First-principles data

Ta$_3$Nb$_3$Sn$_2$ [Pmm2] (-1% uniaxial strain along [100]) was studied in PBEsol, where its D(E) averaged from about 0.2 eV below to about 0.2 eV above E$_F$ equals 1.116 states/eV per atom, its E(ε) − E(0) equals 1.326 meV per atom and its longitudinal stress in uniaxial tension (+) or compression (−) equals -2.706 GPa. BiCoO$_3$ [P4mm] (at 5 GPa) was studied in PBE (remark: doubtful), where its D(E) averaged from about 0.2 eV below to about 0.2 eV above E$_F$ equals 0.334 states/eV per atom. hexagonal ReB$_2$ (at 6 GPa) was studied in r2SCAN, where its D(E) averaged from about 0.2 eV below to about 0.2 eV above E$_F$ equals 0.195 states/eV per atom and its melting point equals 2671 K. In experiments on ReB2 (P63/mmc) at ambient pressure, the melting point is 2400 °C. Within WC, Ge$_2$Ga$_2$Se$_5$ [P$\bar{3}$m1] is found to have a D(E) averaged from about 0.2 eV below to about 0.2 eV above E$_F$ of 0.187 states/eV per atom. Na [Im$\bar{3}$m] (at 2 GPa) was studied in WC, where its D(E) averaged from about 0.2 eV below to about 0.2 eV above E$_F$ equals 0.420 states/eV per atom, its mean carrier speed at the Fermi energy equals 11.06 10⁵ m/s, its Drude plasma energy ħω_p averaged over directions equals 6.483 eV and its ⟨ρλ⟩ (orientational average) equals 12.53 10⁻¹⁶ Ω m². Experimentally, Na (bcc, Im-3m) at ambient pressure has a plasma energy of 5.71 eV (optical). A freestanding sheet of Nb$_3$S$_4$Se$_2$ was studied in PBEsol, where its D(E) averaged from about 0.2 eV below to about 0.2 eV above E$_F$ equals 0.779 states/eV per atom. MoReS$_2$Se$_2$ [P$\bar{6}$m2] was studied in r2SCAN, where its D(E) averaged from about 0.2 eV below to about 0.2 eV above E$_F$ equals 0.382 states/eV per atom. Within vdW-DF-C09, AgCu$_3$Ni$_2$Sn$_2$ [Pmm2] (+0.75% uniaxial strain along [100]) is found to have a D(E) averaged from about 0.2 eV below to about 0.2 eV above E$_F$ of 0.454 states/eV per atom. NbRhCoAg [Pmmm] was studied in rev-vdW-DF2, where its D(E) averaged from about 0.2 eV below to about 0.2 eV above E$_F$ equals 0.275 states/eV per atom and its mean carrier speed at the Fermi energy equals 3.665 10⁵ m/s. WGeSi [Cm] (-1% biaxial strain in the (001) plane) was studied in PBE, where its D(E) averaged from about 0.2 eV below to about 0.2 eV above E$_F$ equals 0.183 states/eV per atom, its E(ε) − E(0) equals 4.375 meV per atom and its ⟨σ$_∥$⟩ (tension positive) equals -4.795 GPa. Within LDA, NiPt [R$\bar{3}$m] is found to have a D(E) averaged from about 0.2 eV below to about 0.2 eV above E$_F$ of 1.681 states/eV per atom, a mean carrier speed at the Fermi energy of 3.064 10⁵ m/s, a spin polarisation of the electronic states near the Fermi level of -60.70 % and a maximum local spin moment of 0.751 μ_B. As measured, Ni0.5Pt0.5 (alloy, Fm-3m) has an ordered moment of 0.28 μB (for Ni, magnetic diffuse neutron scattering). Within PBEsol, hexagonal HfB$_2$ (at 4 GPa) is found to have a D(E) averaged from about 0.2 eV below to about 0.2 eV above E$_F$ of 0.097 states/eV per atom, a Drude plasma energy ħω_p averaged over directions of 4.798 eV, an unscreened plasma energy in the basal plane of 4.880 eV, a Drude plasma frequency for light polarized along c of 4.631 eV, a ⟨ρλ⟩ (orientational average) of 21.34 10⁻¹⁶ Ω m² and an in-plane ρ$_0$ × λ (⊥ c) of 20.65 10⁻¹⁶ Ω m². Within PBEsol, Te [Pm$\bar{3}$m] (+1.5% biaxial strain in the (110) plane, other dimensions held) is found to have a D(E) averaged from about 0.2 eV below to about 0.2 eV above E$_F$ of 0.591 states/eV per atom, an E(ε) − E(0) of 5.407 meV per atom and a ⟨σ$_∥$⟩ (tension positive) of 1.814 GPa. W$_2$Mo [Fmmm] was studied in rVV10, where its D(E) averaged from about 0.2 eV below to about 0.2 eV above E$_F$ equals 0.485 states/eV per atom and its mean carrier speed at the Fermi energy equals 7.746 10⁵ m/s. Th$_3$B$_2$C$_3$ [P2/m] (+2% uniaxial strain along [001], other dimensions held) was studied in r2SCAN, where its D(E) averaged from about 0.2 eV below to about 0.2 eV above E$_F$ equals 0.310 states/eV per atom, its E(ε) − E(0) equals 6.875 meV per atom and its longitudinal stress in uniaxial tension (+) or compression (−) equals 6.615 GPa. MoPt [P$\bar{6}$m2] (-2% biaxial strain in the (0001) plane) was studied in WC, where its D(E) averaged from about 0.2 eV below to about 0.2 eV above E$_F$ equals 0.756 states/eV per atom, its mean carrier speed at the Fermi energy equals 5.820 10⁵ m/s and its ⟨σ$_∥$⟩ (tension positive) equals -11.77 GPa.